PET-OMat-S+D3(BJ) (machine-learned potential) gives C₂H₁₂F₆N₆Ti (C2/m, #12) (at a pressure of 4 GPa) a V/N of 8.4 A^3/atom.
r²SCAN gives layered perovskite Sr₂Nb₂O₇ (Cmc2₁, #36) (uniaxial ε_[001] = -2.4%, ε⊥ = 0) an electron effective mass of 0.97 m_e.
PET-OMat-S (machine-learned potential) gives WRh₄Al₃ (I4/mmm, #139) (remark: doubtful: the cell is unstable against strain in DFT) an elastic stiffness constant C11 of 320.4 GPa, an elastic stiffness constant C12 of 119.4 GPa, an elastic stiffness constant C13 of 160.5 GPa, an elastic stiffness constant C33 of 316.7 GPa and an elastic stiffness constant C44 of 82.38 GPa.
PET-OMAD-S (machine-learned potential) gives Y₃ZrRh₄ (P4/mmm, #123) (+2% (001) biaxial strain) a V/N of 19.1 A^3/atom.
HSE06 gives ordered Hf₀.₅Zr₀.₅Ta₀.₅Nb₀.₅Sn (Aem2, #39) a mean density of states in a window of roughly ±0.4 eV centred on EF of 0.420 states/eV per atom.
HSE06 gives CdBi₂ (P3̄m1, #164) a formation enthalpy of 0.09 eV/atom.
r2SCAN+D3(BJ) gives C₈H₆S₂ (P2₁/c, #14) (remark: doubtful: two programs disagree under rVV10) a length of lattice vector a of 8.310 angstrom and a cell parameter along the c axis of 8.010 angstrom. As measured, C8H6S2 (P21/c) has a = 7.734, b = 5.729, c = 8.933 Å (single crystal, 133 K, single-crystal X-ray diffraction, on the paper's own axes).
r²SCAN gives ZrRuCoGa (F4̄3m, #216) a formation enthalpy of -0.51 eV/atom.
PBEsol predicts that Tl₂PdSe₂ (Immm, #71) (fixed K₂PdSe₂ cell) has a calculated bandgap energy of 0.00 eV.
WC gives HfCu6Sb (P4/mmm) (on the lattice of HfNi6Sb) a mean density of states in a window of roughly ±0.2 eV centred on EF of 0.420 states/eV per atom.
PBEsol predicts that La2Pt5Si2 (P4/mmm) has a V/N of 18.1 A^3/atom.
HSE06 predicts that Ta₂NbW₅ (Cmmm, #65) has a mean density of states in a window of roughly ±0.4 eV centred on EF of 0.473 states/eV per atom.
PBEsol predicts that SrMg₂V₂O₈ (R3m, #160) has a formation enthalpy of -2.55 eV/atom.
LDA predicts that ordered Hf₀.₅Zr₀.₅S₁.₂₅Se₀.₇₅ (Pm, #6) (applied [100]–[010] shear of +4.5%) (remark: doubtful: the gap is so narrow that the bands may be inverted) has a hole conductivity effective mass (directional harmonic mean) of 0.254 m_e.
r²SCAN predicts that Ta6WMo (I4/mmm) (+1% biaxial strain in the (110) plane) has a mean density of states in a window of roughly ±0.2 eV centred on EF of 1.062 states/eV per atom, a strain energy Es of 3.112 meV per atom and a direction-averaged in-plane stress σip (positive for tension) of 2.391 GPa.
HSE06 predicts that LaCdIn₂Al₄ (P4/mmm, #123) (uniaxial strain ∥ [110]: +1.5%) has a calculated bandgap energy of 0.00 eV.